Simulation summary

crystal  space group  system  theory  remark  result  expt.
B2 ScAl  Pm-3m  -  optB86b-vdW  -  density of electronic states g(E) within roughly 0.2 eV on either side of the Fermi level 0.403 states/eV per atom; average band velocity magnitude at E_F 4.509 10⁵ m/s  -
TiTaRu₂  P4/mmm  ε = +2% along [001], all other strain components zero  GGA-PBE  -  density of electronic states g(E) within roughly 0.2 eV on either side of the Fermi level 0.846 states/eV per atom; average band velocity magnitude at E_F 3.165 10⁵ m/s; energy relative to the unstrained structure 4.655 meV atom⁻¹; longitudinal stress in uniaxial tension (+) or compression (−) 5.417 GPa  -
L10 NiCu  P4/mmm  -0.5% strain applied along the [110] axis  DFT-LDA  doubtful  density of electronic states g(E) within roughly 0.2 eV on either side of the Fermi level 1.080 states/eV per atom  -
Ti  Fm-3m  -  r²SCAN  -  density of electronic states g(E) within roughly 0.2 eV on either side of the Fermi level 1.567 states/eV per atom; average band velocity magnitude at E_F 3.482 10⁵ m/s; G_H 39.09 GPa; Hill-averaged Young's modulus 105.0 GPa; structural energy difference ΔE relative to the hcp phase 71.55 meV atom⁻¹  Ti (hexagonal, P63/mmc): shear modulus 44 GPa; Ti (α, hcp, P63/mmc): Young's modulus 116 GPa (annealed)
Ga₃AlN₂AsP  Cm  -  r²SCAN  doubtful  density of electronic states g(E) within roughly 0.2 eV on either side of the Fermi level 0.055 states/eV per atom  -
TaReS2Te2  P3m1  +0.75% biaxial strain in the (0001) plane  DFT-LDA  -  density of electronic states g(E) within roughly 0.2 eV on either side of the Fermi level 0.849 states/eV per atom  -
PbTiN₂  R3̄m  -  GGA-PBEsol  -  density of electronic states g(E) within roughly 0.2 eV on either side of the Fermi level 0.162 states/eV per atom; average band velocity magnitude at E_F 3.055 10⁵ m/s  -
B2 CoAl  Pm-3m  -  DFT-LDA  -  density of electronic states g(E) within roughly 0.2 eV on either side of the Fermi level 0.408 states/eV per atom; average band velocity magnitude at E_F 3.334 10⁵ m/s  -
WMoSe₆  Amm2  -  GGA-PBEsol  -  density of electronic states g(E) within roughly 0.2 eV on either side of the Fermi level 0.550 states/eV per atom  -
Zr3S2Se2Te2  C2/m  -  rev-vdW-DF2  doubtful  density of electronic states g(E) within roughly 0.2 eV on either side of the Fermi level 0.145 states/eV per atom  -
Ga2Al2N3As  Cm  -  GGA-PBEsol  -  density of electronic states g(E) within roughly 0.2 eV on either side of the Fermi level 0.047 states/eV per atom  -
Ni₂Cu₃  C2/m  ε = -3% along [100], all other strain components zero  GGA-PBEsol  doubtful: the average over energy may be far from the value at the Fermi level itself, and can even change the other way  density of electronic states g(E) within roughly 0.2 eV on either side of the Fermi level 0.780 states/eV per atom  -
GdPtHgMg  F4̄3m  pressurized to 3 GPa  GGA-PBEsol  -  density of electronic states g(E) within roughly 0.2 eV on either side of the Fermi level 0.593 states/eV per atom; spin polarisation of the electronic states near the Fermi level -4.38 %; maximum atom-resolved spin moment 6.981 μB  -
L12 TaIr₃  Pm3̄m  -  GGA-PBEsol  -  density of electronic states g(E) within roughly 0.2 eV on either side of the Fermi level 0.378 states/eV per atom; average band velocity magnitude at E_F 5.854 10⁵ m/s  -
WNb  Pm-3m  on the lattice of WMo  GGA-PBEsol  -  density of electronic states g(E) within roughly 0.2 eV on either side of the Fermi level 0.495 states/eV per atom; average band velocity magnitude at E_F 9.499 10⁵ m/s; Drude plasma energy ħω_p averaged over directions 8.937 eV; direction-averaged resistivity scaling figure of merit (ρ_0λ) 6.214 10⁻¹⁶ Ω m²  -
antifluorite magnesium plumbide  -  +3% strain applied along the [001] axis  GGA-PBEsol  -  density of electronic states g(E) within roughly 0.2 eV on either side of the Fermi level 0.113 states/eV per atom; energy relative to the unstrained structure 3.494 meV atom⁻¹; longitudinal stress in uniaxial tension (+) or compression (−) 1.484 GPa  -
Pd (palladium)  Fm3̄m  pressurized to 6 GPa  GGA-PBE  -  density of electronic states g(E) within roughly 0.2 eV on either side of the Fermi level 2.187 states/eV per atom; average band velocity magnitude at E_F 2.875 10⁵ m/s  -
NiAl₃ (nickel trialuminide)  C2/m  -  GGA-PBEsol  -  density of electronic states g(E) within roughly 0.2 eV on either side of the Fermi level 0.465 states/eV per atom  -
rock-salt niobium carbide  Fm3̄m  (111) in-plane biaxial strain of -3%  GGA-PBEsol  -  density of electronic states g(E) within roughly 0.2 eV on either side of the Fermi level 0.351 states/eV per atom; average band velocity magnitude at E_F 8.274 10⁵ m/s; energy relative to the unstrained structure 39.16 meV atom⁻¹; direction-averaged in-plane stress σ_ip (positive for tension) -19.84 GPa  -
YNbMo₄  F4̄3m  -  TPSS  -  density of electronic states g(E) within roughly 0.2 eV on either side of the Fermi level 0.546 states/eV per atom  -
Mo₂Ru₂CN₃  P3m1  pressurized to 8 GPa  LAK  -  density of electronic states g(E) within roughly 0.2 eV on either side of the Fermi level 0.782 states/eV per atom  -
Au₂AlSn  P6̄m2  ε = -2.25% along [0001], all other strain components zero  GGA-PBEsol  -  density of electronic states g(E) within roughly 0.2 eV on either side of the Fermi level 0.283 states/eV per atom; average band velocity magnitude at E_F 10.87 10⁵ m/s  -
TaMo  Cmmm  -  GGA-PBE  -  density of electronic states g(E) within roughly 0.2 eV on either side of the Fermi level 0.720 states/eV per atom; average band velocity magnitude at E_F 6.540 10⁵ m/s  -
Cu₃Se₂  P4̄2₁m  +2% equibiaxial strain in (001), other strain components zero  DFT-LDA  -  density of electronic states g(E) within roughly 0.2 eV on either side of the Fermi level 0.839 states/eV per atom  -
TaNb₂W₄Al  P4/mmm  (110) in-plane biaxial strain of +2.4%  DFT-LDA  -  density of electronic states g(E) within roughly 0.2 eV on either side of the Fermi level 0.934 states/eV per atom  -
TiTaW₂  Cmm2  -  r²SCAN  -  density of electronic states g(E) within roughly 0.2 eV on either side of the Fermi level 1.120 states/eV per atom; average band velocity magnitude at E_F 3.542 10⁵ m/s  -
MoP₂ (molybdenum diphosphide)  C2/m  -  MS2  -  density of electronic states g(E) within roughly 0.2 eV on either side of the Fermi level 0.201 states/eV per atom  -
rock-salt tantalum carbide  Fm3̄m  -  optB88-vdW  -  density of electronic states g(E) within roughly 0.2 eV on either side of the Fermi level 0.321 states/eV per atom; average band velocity magnitude at E_F 9.484 10⁵ m/s  -
VWO₅  Amm2  -  DFT-LDA  -  density of electronic states g(E) within roughly 0.2 eV on either side of the Fermi level 0.407 states/eV per atom; spin polarisation of the electronic states near the Fermi level 62.57 %; maximum atom-resolved spin moment 0.529 μB  -
W2MoGeSi5  Cm  -3% uniaxial strain along [001]  GGA-PBE  -  density of electronic states g(E) within roughly 0.2 eV on either side of the Fermi level 0.144 states/eV per atom; energy relative to the unstrained structure 14.30 meV atom⁻¹; longitudinal stress in uniaxial tension (+) or compression (−) -11.05 GPa  -
MoCr₃  Cmmm  -  GGA-PBE  -  density of electronic states g(E) within roughly 0.2 eV on either side of the Fermi level 0.746 states/eV per atom; average band velocity magnitude at E_F 4.844 10⁵ m/s  -
L12 Fe3Ga  Pm-3m  +3% uniaxial strain along [001]  DFT-LDA  -  density of electronic states g(E) within roughly 0.2 eV on either side of the Fermi level 0.642 states/eV per atom; average band velocity magnitude at E_F 2.562 10⁵ m/s; spin polarisation of the electronic states near the Fermi level -4.01 %; maximum atom-resolved spin moment 2.226 μB  unstrained Fe3Ga (Fm-3m): ordered moment 2.5 μB (for Fe)